Crystal  Symmetry  System  Functional  Remark  Result  experimental value
wurtzite SZn(10-10) surface  -  13.1 Å thick film  r2SCAN  -  conduction band minimum below the vacuum level 3.38 eV  SZn (cubic, F-43m): electron affinity = 3.9 eV (298 K)
rock-salt InTe(001) surface  -  9.4 Å thick film  PET-OMAD-S (machine-learned potential)  -  surface energy per unit area 0.23 J/m^2  -
As5Cs3O9  P31m  neutral vacant As site (site 2 of 2), supercell size: 34 atoms, reference: pure elements  r2SCAN  doubtful: it includes the strain energy of another functional's geometry  defect formation energy 4.87 eV  -
collapsed tetragonal As2CaFe2(101) surface  -  7.3 Å thick film  PBE  doubtful  work function Φ 4.56 eV  As2CaFe2 (122-type iron arsenide, I4/mmm): work function = 2.7 eV ((001) face, photoemission spectroscopy)
ordered W0.5Mo0.5  Cmmm  -  r2SCAN  doubtful: it includes the strain energy of another functional's geometry  formation enthalpy 0.01 eV per atom  -
Mg2GaAl3O8  R-3m  -  SevenNet-0 (machine-learned potential)  -  atomic volume 10.0 A^3/atom  -
BiCrS2Br2  Pmm2  -  rev-vdW-DF2  -  average DOS within approximately ±0.2 eV of the Fermi level 0.245 states/eV per atom; spin polarization ratio near the Fermi energy 99.96 %; highest spin magnetic moment among all atomic sites 2.977 Bohr magnetons  -
α-F3Ga(10-10) surface  -  5.7 Å thick film  SevenNet-0 (machine-learned potential)  -  surface energy per unit area 0.51 J/m^2  -
C5GeSi5Sn  P3m1  neutral vacant Si site (site 4 of 5), supercell size: 36 atoms, reference: pure elements  r2SCAN  doubtful: it includes the strain energy of another functional's geometry  defect formation energy 6.53 eV  -
SrTiO3  R3m  neutral Sr vacancy, 35-atom cell  PBE  doubtful  calculated largest energy gap near the Fermi level 1.833 eV  undoped SrTiO3 (perovskite): band gap = 3.2 eV (indirect, approximate)
MgO  Fm-3m  (110) surface, 6.0 Å film  r2SCAN  -  conduction band minimum below the vacuum level 2.37 eV  MgO (Fm-3m): electron affinity = 1 eV
ZrIn3N4  Pm-3m  -  PBE  -  formation enthalpy -0.04 eV per atom  -
CuPt-ordered InGaP2  R3m  (11-20) surface, 10.0 Å film  LDA  doubtful: it includes the strain energy of another functional's geometry  surface energy per unit area 0.82 J/m^2  -
cubic CNb(001) surface  -  11.1 Å thick film  r2SCAN  -  average DOS within approximately ±0.2 eV of the Fermi level 0.333 states/eV per atom  -
Al2GaLi3O6  C2/m  -  PBEsol  -  K0 144 GPa  -
As2CdPb2(100) surface  Cmc21  9.0 Å thick film  PBEsol  -  conduction band minimum below the vacuum level 3.89 eV  -
zinc-blende Sn0.5Ge0.5  -  -  r2SCAN  -  average DOS within approximately ±0.4 eV of the Fermi level 0.041 states/eV per atom  -
ordered W0.5Mo1.5N(100) surface  Imm2  4.2 Å thick film  PBEsol  -  work function Φ 3.97 eV  -
Cl2InTe2Y  Pc  two-dimensional crystal, N = 2 layers  PBE+D3(BJ)  -  mean nearest-neighbour (NN) spacing 2.673 Å; separation of the outermost nuclei along the surface normal 10.15 Å; average spacing between adjacent layers 6.564 Å  -
Mg2SSe  P3m1  (11-20) surface, 6.2 Å film  PBE  -  ionization potential (IP) 6.09 eV  -
ordered PbSe0.5Te0.5(11-20) surface  R-3m  4.4 Å thick film  CHGNet 0.3.0 (machine-learned potential)  -  surface energy per unit area 0.14 J/m^2  -
NbS2Se2W  Cm  -  r²SCAN+D3(BJ)  -  average DOS within approximately ±0.2 eV of the Fermi level 0.439 states/eV per atom  -
BaNbO6SrTi  F-43m  -  PBEsol  -  formation enthalpy -3.12 eV per atom  -
NaS2Yb(11-20) surface  R-3m  7.8 Å thick film  PBE  -  surface energy per unit area 0.79 J/m^2  -